Calculated properties

Fe1 Nb2 [#164]
functional: PBEsol
bulk modulus K: 215 GPa

RuLiZn2 [P4/mmm]
functional: LDA
average volume per atom: 12.6 Å3/atom

LaRu2GeP [I4mm]
functional: PBEsol
D(E) averaged from about 0.2 eV below to about 0.2 eV above E<sub>F</sub>: 0.450 states/eV per atom
Hill-averaged shear modulus G<sub>H</sub>: 85.71 GPa
Young's modulus (Voigt–Reuss–Hill average): 213.4 GPa
C<sub>11</sub>: 278.2 GPa
C<sub>12</sub>: 118.0 GPa
C<sub>13</sub>: 86.11 GPa

Cd2 S2 Te3 Zn3 [#160], +0.8% (0001) biaxial strain
functional: PET-OMat-S+D3(BJ) (machine-learned potential)
average volume per atom: 27.2 Å3/atom

B1 F1 S1 [#156]
functional: r²SCAN+rVV10
remark: doubtful: it includes the strain energy of another functional's geometry
heat of formation: -1.64 eV atom⁻¹

As1 Ba2 Cs2 Sb1 [#99], under 1 GPa pressure
functional: PBEsol
remark: doubtful
ε<sub>∞</sub> (isotropic average): 7.330
long-wavelength refractive index n<sub>∞</sub> averaged over polarisation directions: 2.707

C1 K2 N2 [#12]
functional: RS-DDH
computed smallest direct gap: 6.032 eV

Cs1 H2 K1 [#160]
functional: r²SCAN
remark: without LO-TO splitting
highest Γ-point phonon frequency: 759 cm-1

Sr2Ag2AsPO8 [Amm2], +1% uniaxial strain along [010]
functional: r²SCAN
strain energy per atom: 0.442 meV atom⁻¹
uniaxial normal stress (compression negative): 0.982 GPa

Po1 Se2 [#12]
functional: SG4
remark: doubtful
electron effective mass: 0.17 mₑ

Cl1 I1 Li1 [#1]
functional: PBEsol
remark: without LO-TO splitting
highest Γ-point phonon frequency: 344 cm-1

Cu1 O2 Sn1 [#194]
functional: PBEsol
average volume per atom: 12.8 Å3/atom

MoPt2 [I4/mmm]
functional: PBEsol
heat of formation: -0.23 eV atom⁻¹

As4 Be2 Si1 Sn1 [#82], +1.6% (110) biaxial strain
functional: r²SCAN+rVV10
computed E<sub>gap</sub>: 0.81 eV

Li3 N1 [#221]
functional: PBEsol
average volume per atom: 14.3 Å3/atom
measured: Li3 N1 (P6/mmm): volume 11.36 Å³/atom (diffraction)

FeNi5Te6 [R-3]
functional: PBEsol+DMFT
largest screened d-shell local moment in the paramagnetic phase: 2.078 Bohr magnetons
max. instantaneous d moment: 2.450 Bohr magnetons